Simulation summary

| Crystal | Symmetry | Case | Method | Calculated direct band gap [eV] | experiment |
|---|---|---|---|---|---|
| AsP | No. 166 | two-dimensional structure, 2 layers thick | r2SCAN+D3(BJ) | 1.969 | bulk AsP (alloy, Cmce): band gap 0.23 eV (FTIR absorption) |
| CsClF$_{2}$ (010) | No. 58 | d$_{slab}$ = 7.6 Å | PBEsol | 3.954 | - |
| KHO | P21/c | - | GW (G0W0 from r2SCAN) | 6.607 | - |
| InAlPAs | No. 25 | - | TASK | 2.234 | - |
| Mg$_{2}$CdN$_{2}$ (110) | No. 139 | d$_{slab}$ = 6.6 Å | r2SCAN | 0.924 | - |
| Sr2AlGeAs | P21/m | - | HSE06 | 0.937 | - |
| K$_{2}$S$_{3}$ (potassium trisulfide) | No. 36 | (100) slab, d$_{slab}$ = 7.2 Å | HSE06 | 2.819 | - |
| Bi$_{2}$S$_{3}$ (bismuth sulfide) | No. 167 | (0001) slab, d$_{slab}$ = 6.2 Å | HSE12 | 1.913 | Bi2S3 (Pnma): smallest direct gap 1.7 eV (electrodeposited film) |
| ZrS$_{2}$ (zirconium disulfide) | - | thin (001)-oriented layer, thickness t ≈ 13 Å | HSE06 | 1.234 | - |
| InAlTe2 | R3m | (11-20) surface, 4.1 Å film | HSE06 | 1.219 | - |
| Ga$_{2}$AlAsTe$_{3}$ (010) | No. 8 | d$_{slab}$ = 4.1 Å | HSE06 | 2.655 | - |
| PtSiS | - | (100) film, about 9 Å thick, with Se for the outermost S | N12-SX | 0.662 | - |